DFT results

Crystal & Space group & observed & Functional & Remark & Result \\
\hline
AgCuB2S4 & I-4 & - & hybrid DFT (HSE06) & doubtful: it includes the strain energy of another functional's geometry & energy of mixing from CuBS2 and AgBS2 in the I-42d structure 27.27 meV/atom \\
In6ZnSiN8 & P-42m & - & DFT (PBEsol) & - & volume 14 Å³ per atom \\
Sr2CN2Cl2 & C2/m & volume 20.98 Å³/atom (diffraction) & DFT (PBEsol) & - & volume 21 Å³ per atom \\
defect stannite Ga2ZnSe4 & - & - & DFT (r2SCAN) & - & highest zone-centre vibration of the computed cell 271.5 cm⁻¹ \\